Calculated properties

Rb2InH2(BH4) [P21/m] by DFT-r2SCAN -> r2SCAN electronic dielectric constant 3.90
barium cobalt oxide Ba2CoO3 [P4/nmm] by r2SCAN+U -> volume per atom 17.3 Å3/atom
TiTcS2Br2 [P-1] by DFT-HSE06 -> calculated smallest valence-to-conduction band separation at the same k-point 1.12 eV
molybdenum oxide MoO3 [P4/ncc] by DD-r2SCANH with spin-orbit coupling -> DD-r²SCANH E_g(min. direct) − E_g(fundamental) 0.02 eV
CrVTe2I [Pnma], transition: Curie by PBE force theorem, mean field -> Curie point from molecular-field theory with force-theorem exchange constants 296 K
Cu2CdSiSe4 [Pmn21] by DFT-r2SCAN -> volume per atom 22.4 Å3/atom
Ti2VSb [Ama2] by DFT-r2SCAN -> shear modulus 36 GPa, Young's modulus (Y) 99 GPa
ThTl2PbPo4 [P2/m] by r2SCAN+rVV10 -> E_f -0.60 eV atom⁻¹
silver selenide Ag2Se [Cmc21] by DFT-HSE06 -> calculated smallest valence-to-conduction band separation at the same k-point 1.21 eV; vs expt.: Ag2Se (P212121): band gap 0.08 eV (293 K)
Cs2SiF6 [Fm-3m] by DFT-HSE06 -> E_f -3.31 eV atom⁻¹; vs expt.: formation enthalpy -2801 kJ/mol, or -3.226 eV/atom (298 K)
iron rhodium rhenium oxide FeRhReO6 [P-421m] by r2SCAN+rVV10 -> magnetic moment per atom 0.00 Bohr magnetons per atom
AgBSe2 [I-42d] by DFT-r2SCAN -> E_f -0.13 eV atom⁻¹
Pr5CuBi3 intermetallic [P63/mcm] by DFT-r2SCAN -> shear modulus 24 GPa, Young's modulus (Y) 63 GPa
RbVTe2 [P-3m1] by DFT-PBE -> E_f -0.55 eV atom⁻¹
mercury osmium oxide HgOs2O6 [Fd-3m] by DFT-r2SCAN -> magnetic moment per atom 0.00 Bohr magnetons per atom
Mg3MnH7 [P63/mmc] by DFT-r2SCAN -> magnetic moment per atom 0.00 Bohr magnetons per atom
rhombohedral perovskite PrAlO3 by DFT-PBE (remark: 4f moments left out) -> magnetic moment per atom 0.00 Bohr magnetons per atom
TlMnO(OH)3 [C2] by r2SCAN+U+rVV10 -> largest atomic magnetic moment 2.45 μ_B, magnetization 0.00 T, energy by which FM order is favored over the best competing order -77 meV per magnetic atom
copper manganese oxide Cu5Mn4O8 [C2/m] by DFT-r2SCAN -> volume per atom 12.8 Å3/atom
TaSn2 intermetallic [Fddd] by DFT-r2SCAN -> volume per atom 22.4 Å3/atom; vs expt.: volume 22.04 Å³/atom (diffraction)
lithium vanadium iron silicide LiVFeSi [F-43m] by DFT-PBE -> volume per atom 11.1 Å3/atom
Th(SO4)2 [I-4m2] by r2SCAN+rVV10 -> magnetic moment per atom 0.00 Bohr magnetons per atom
BeCoSiO4 [I212121] by r2SCAN+U -> crystal density 3.98 g/cm3
mercury platinum selenide HgPtSe3 [C2/m] by r2SCAN+rVV10 -> magnetic moment per atom 0.00 Bohr magnetons per atom